BaZn2Sn2 (P4/nmm): theory against experiment

Volume
- calculated, r2SCAN+rVV10: 25.13 Å³/atom
- calculated, PBE: 26.3 Å³/atom
- calculated, PBEsol: 24.7 Å³/atom
- calculated, r²SCAN: 25.59 Å³/atom
- calculated, PET-OMat-S (machine-learned potential): 26.44 Å³/atom
- experiment: 24.92 Å³/atom (diffraction)

Density
- calculated, r²SCAN: 6.56 g/cm³
- calculated, r2SCAN+rVV10: 6.68 g/cm³
- calculated, PBE: 6.38 g/cm³
- calculated, PBEsol: 6.757 g/cm³
- experiment: 6.63 g/cm³ (CaBe2Ge2 type, measured density)

Lattice constant c
- calculated, PBEsol: 11.07 Å
- experiment: 11.33 Å (powder X-ray diffraction)

Lattice constant a
- calculated, PBEsol: 4.723 Å
- experiment: 4.69 Å (diffraction)
- experiment: 4.746 Å (powder X-ray diffraction)